LDA gives monoclinic P21/c HfO2 (in-plane lattice fixed to the polar phase's (011) plane at -1% biaxial strain, most stable orientation of this phase) (remark: not checked against measurements) a computed electronic band gap of 4.19 eV. PBE0-D3(BJ)//ωB97X-D3(BJ) predicts that gaseous SbCl2(OMe) (name: dichloro(methoxo)antimony) (remark: not checked against measurements) has a vertical ionization energy of 10.36 eV, an adiabatic ionization energy of 9.69 eV, an electron affinity E(optimized neutral) − E(optimized anion) of 1.48 eV and a VDE of the anion of 3.20 eV. HSE06-D3(BJ)//r2SCAN+rVV10 with a CCSD(T) cluster correction predicts that the etch step (*O)2SiF2 + HCOOH(g) → (*O)SiF2(OCHO) + *OH (HCOOH breaking the Si-O back bond; once the site has reacted with 1 HF) on OH-functionalized amorphous SiO2 at 4.1 OH/nm² (Si center, neighbors before reaction F (1.57 Å), F (1.58 Å), O (1.60 Å) and O (1.61 Å), scission of the 1.61 Å bond, 1.45 nm² cell) (remark: not checked against measurements; one patch of a glass that a learned potential made; one site of one small amorphous model; the surface is metastable, as it has a lower form) has an adsorption energy ΔE_ads of the unreacted species (more negative = more strongly bound) of -0.67 eV and a reaction energy ΔEr (product relative to isolated reactants) of 0.16 eV. scalar-relativistic r2SCAN predicts that a pair of neutral S and Re atoms in vacuum (lowest electronic state found, head-on collision, vs. center-of-mass energy) (remark: not checked against measurements) has a turning-point distance for a collision energy of 300 eV of 0.818 Å, a turning-point distance for a collision energy of 1000 eV of 0.583 Å and a turning-point distance for a collision energy of 3000 eV of 0.412 Å. LC-ωPBE-D3(BJ)/SMD//B3LYP-D4 predicts that the formation of Sn(OH)3(OP(O)(OH)2) and Sn(OH)3(NH2) from Sn(OH)3(NHSn(OH)3) and H3PO4 in water (1 molar in pure water, molecules treated as undissociated, explicit solvent omitted) (remark: checked against only a few measurements) has a change in Gibbs energy on reaction at 25 °C of -21.5 kJ/mol. HSE06 on r2SCAN geometries gives an O atom (bonded to 2 Ga and 2 Zn; to 2 Ga and 1 Zn without the defect; 2.88 Å from the defect) at an O vacancy (charge 0; the missing O was bonded to 1 In, 1 Ga and 1 Zn; nearest metals In at 1.4 Å, Ga at 1.4 Å, Zn at 2.6 Å, Zn at 3.4 Å and Zn at 3.5 Å) in amorphous InGaZnO4 of low density (5.24 g/cm³) (remark: such values missed their lab check; a learned potential made the glass) a ¹⁷O C_Q of 3.80 MHz. ωB97M-V/SMD//B3LYP-D4 gives the aqueous cleavage of the Ge-O bond of Ge(OH)3-OSiH3 (a cluster model of SiGe's oxide) by HF2⁻ with NH4⁺ (explicit solvation by 3 extra waters, 1 molar etchant in preassociated form, associative channel) (remark: this method missed its lab check) a ΔEel(separated reactants → reactant complex) of -54.5 kJ/mol, an Eel(TS1, Ge-F formation) − Eel(separated reactants) of -35.3 kJ/mol, a first-intermediate (adduct) electronic energy relative to the free reactants of -61.8 kJ/mol, a TS2 electronic energy (H transfer, vs. free reactants) of -57.2 kJ/mol, a relative electronic energy of the second intermediate (adduct, separated reactants set to zero) of -59.1 kJ/mol and an electronic energy of the post-reaction complex with respect to the separated reactants of -83.6 kJ/mol. r2SCAN predicts that the Si_N defect in wurtzite gallium nitride (space group No. 186) (total magnetization (μB): 0 for q = +5, 1 for q = +4) (remark: it has rearranged away from the named sites; one charge is never the lowest (negative U); the same atoms are lower as another defect; an unsure charge correction; such energies were too low in their lab check) has a vertical emission energy for radiative electron capture at charge state +5 of 1.25 eV and an optical ionization energy (vertical) for hole detrapping from charge +5 of 1.12 eV. binary-encounter-Bethe (BEB) theory on Hartree-Fock orbitals with an ωB97M-V threshold predicts that gaseous ReO2(NH2) (name: amidodioxorhenium) (remark: not checked against measurements; Hartree-Fock's electronic state may differ from DFT's) has an electron-impact total ionization cross section (TICS) at 70 eV of 9.08 Å², an electron-impact total ionization cross section (TICS) at 100 eV of 9.20 Å², an electron-impact total ionization cross section (TICS) at 200 eV of 7.80 Å², an electron-impact total ionization cross section (TICS) at 500 eV of 4.83 Å² and an electron-impact total ionization cross section (TICS) at 1000 eV of 2.99 Å². LAK on r2SCAN geometries predicts that an In atom (bonded to 5 O at 2.02 to 2.23 Å) in amorphous-phase In2O3 (defect-free quenched configuration #4) (remark: such values missed their lab check, which had only other elements; a learned potential made the glass) has a ¹¹⁵In quadrupolar coupling constant C_Q of -236 MHz. optB88-vdW//r2SCAN+rVV10 gives the reaction [C5H4N]* + Ru(PhEt)(Et-chd) → [C5H4N]Ru(PhEt)* + Et-chd (Ru(PhEt)(Et-chd) = (1-ethyl-1,4-cyclohexadiene)(ethylbenzene)ruthenium) at a full inhibitor layer of pyridine (bound by pyridine → C5H4N* + ½ H2; 4.5 per nm²) on TiN(100) (clean surface) (slab cell with a surface area of 1.78 nm²) (remark: not checked against measurements; from a constrained structure, not a true saddle; its electronic state is in doubt) an energy barrier with respect to the adsorbed state of 6.14 eV. a collision-limit estimate on PBE0-D3(BJ) gives the gas-phase reaction SiCl3(OAc) → SiCl3 + OAc (remark: not checked against measurements) an upper limit of log10 k∞ (k∞ in s⁻¹) at 200 °C of -30.0, an upper limit of log10 k∞ (k∞ in s⁻¹) at 300 °C of -21.3 and an upper limit of log10 k∞ (k∞ in s⁻¹) at 400 °C of -15.2. HISS gives the Ru_Ga defect in zinc-blende gallium phosphide (space group No. 216) (total magnetization (μB): 2 for q = -1, 3 for q = -2) (remark: the spin is unsure; such values missed their lab check) an emission linewidth at 0 K for electron capture by the -1 charge state of 0.15 eV and a luminescence band width at 0 K for capture of a hole by the defect with charge -2 of 0.16 eV. r2SCAN + spin-orbit coupling + Boltzmann transport with a constant relaxation time predicts that YNiAl3 (space group No. 62) (r2SCAN-relaxed structure, b < a < c) (remark: the same calculation in r2SCAN missed its lab check on Hall coefficients for a constant mean free path; a component's sign depends on the scattering that is assumed; so anisotropic that a polycrystal's value can lie far from the mean) has an ordinary Hall coefficient R0 at 295 K in a weak field parallel to a (negative for electron-like carriers) of 4.53 ×10⁻¹⁰ m³/C, an ordinary Hall coefficient R0 at 295 K in a weak field parallel to b (negative for electron-like carriers) of 5.17 ×10⁻¹⁰ m³/C, an ordinary part of the weak-field Hall coefficient at 295 K for H//c (RH < 0 if electron-like) of 1.37 ×10⁻¹⁰ m³/C and a direction-averaged ordinary low-field Hall coefficient RH at 295 K (negative for electrons) of 3.69 ×10⁻¹⁰ m³/C. r2SCAN gives the Ba_Ga defect in β-gallium oxide (space group No. 12) (Wyckoff position 4i, 4-fold coordinated by O, average bond length 1.85 Å) (remark: this charge state isn't settled) a net atomic charge of Ba from Bader analysis, defect charge state +3 of 1.60 e. Experimentally, YHg3 (P63/mmc) has a = 6.541, c = 4.87 Å (diffraction). r2SCAN predicts that YHg3 (space group No. 194) has a lattice parameter a of 6.616 Å and a cell length c of 4.934 Å. r2SCAN+rVV10 gives H on Se's site in free-standing monolayer GaSe (remark: such values missed their lab check) a charge-state transition level (+/0) referenced to the VBM of 1.11 eV, a donor ionization energy (+/0) of 1.48 eV, a (+1/0) transition level referenced to vacuum of -4.97 eV, an acceptor ionization energy (0/-) of 1.37 eV, a charge-state transition level (0/-) under the CBM of 1.22 eV and a (0/-1) transition level referenced to vacuum of -4.71 eV. rev-vdW-DF2 on r2SCAN+rVV10 geometries predicts that the reaction Si-CH3 + H2 → Si-H + CH4 of one molecule with one Si-CH3 bond in porous organosilicate glass (SiCOH) with a CH3:Si ratio of 2:3 (Si27C18O45H54 model) (attack on Si bonded to 3 O and 1 C, cleaving one typical 1.84 Å bond to C that carries 3 H and 1 Si, at 111°, 111° and 112° to that bond) (remark: not checked against measurements; the glass is a bond-switching model) has an energy of the unreacted molecule adjacent to the bond vs. the isolated molecule and guest-free glass of -0.06 eV. DD-RSH-CAM predicts that the Cr_Si defect in sinoite (disilicon dinitride oxide) has a nearest-neighbor Cr-O distance (charge state -1) of 1.83 Å, an off-centre displacement of the Cr atom at charge -1 of 0.20 Å, a nearest-neighbor Cr-O distance (charge state -2) of 1.90 Å, an off-centre displacement of the Cr atom at charge -2 of 0.31 Å, a nearest-neighbor Cr-O distance (charge state -4) of 2.02 Å and an off-centre displacement of the Cr atom at charge -4 of 0.60 Å. LAK on r2SCAN geometries predicts that an O atom (bonded to 2 In and 1 Ga at 1.85 to 2.22 Å) in amorphous In-Ga-Zn oxide (In:Ga:Zn = 1:3:2) (defect-free, quenched sample 1) (remark: such values missed their lab check; a learned potential made the glass) has a ¹⁷O C_Q of 4.75 MHz. LC-ωPBE-D3(BJ)/SMD//B3LYP-D4 with no outer waters predicts that the aqueous complexation of [Al(H2O)6]³⁺ with the dianion C4H5NO4²⁻ yielding [Al(C4H5NO4)(H2O)3]⁺ plus 3 H2O (ligand, in any protonation state: L-aspartate) (remark: the same calculation in ωB97M-V/SMD missed its lab check; the method's mean absolute error on like measurements is 8.8 log units) has a log₁₀ K_bind (25 °C) of 33.6. LDA on r2SCAN+rVV10 geometries predicts that a vacancy of N at the 180° domain wall on (11-20) in wurtzite AlN (the armchair inversion boundary, charge +3, one defect per 107 Å² of wall, wall moving held flat) (remark: not checked against measurements; uncorrected for its images' field, which can attract the wall) has a barrier to the wall stepping through the defect in the more favorable direction of 1.534 eV, an Eb (wall step through the defect, harder direction) of 1.534 eV, a highest overall energy barrier for domain-wall motion past the defect in the easier direction of 2.324 eV and an overall migration barrier of the domain wall past the defect in the harder direction of 2.581 eV. RPBE//rev-vdW-DF2 predicts that the reaction 3 Al(N(CH3)2)3(g) + Ni(CH2CHCH2)Cp(g) → NiAl3(s) + 17/5 CpH(g) + 9 HCN(g) + 173/10 H2(g) (remark: this method missed its lab check, putting depositions too far uphill) has an E_elec(products) − E_elec(reactants) of 19.32 eV, a free energy change of the reaction at 200 °C, 1 bar of each gas of -1.80 eV, a free energy change of the reaction at 300 °C, 1 bar of each gas of -5.30 eV and a free energy change of the reaction at 400 °C, 1 bar of each gas of -8.82 eV. LAK on r2SCAN geometries predicts that an In atom (with a share of the trapped electrons; neighbours O at 2.14, 2.23, 2.23, 2.26 and 2.48 Å; nearest metal Zn at 3.07 Å; 3.73 Å from the defect) at interstitial H (charge -1; as a hydroxyl; nearest metals Zn at 2.6 Å, In at 2.7 Å, In at 2.8 Å, Zn at 2.9 Å and In at 3.1 Å) in amorphous In-Zn-O with In:Zn = 2:1 (remark: such values missed their lab check, which had only other elements; a learned potential made the glass; it may ionize in a larger cell; metals trap two of the electrons, and in HSE06 such forms are almost never as stable as charge +1) has a ¹¹⁵In quadrupolar coupling constant C_Q of -92 MHz and an asymmetry ηQ of the quadrupole coupling tensor of 0.45.